Calculated properties

Compound	Space group	Theory	Average volume per atom [A^3/atom]	observed
ilmenite-type MgSnO3	R-3	DFT-HSE06	11.2	-
V3B4	P-4m2, no. 115	DFT-r2SCAN	8.4	V3B4 (Immm): volume = 8.62 Å³/atom (295 K, diffraction)
Tl3BS3	P2_1/m, no. 11	DFT-r2SCAN	26.0	volume = 24.98 Å³/atom (diffraction)
Li2Ge3ON4	Cm	DFT-r2SCAN	10.9	-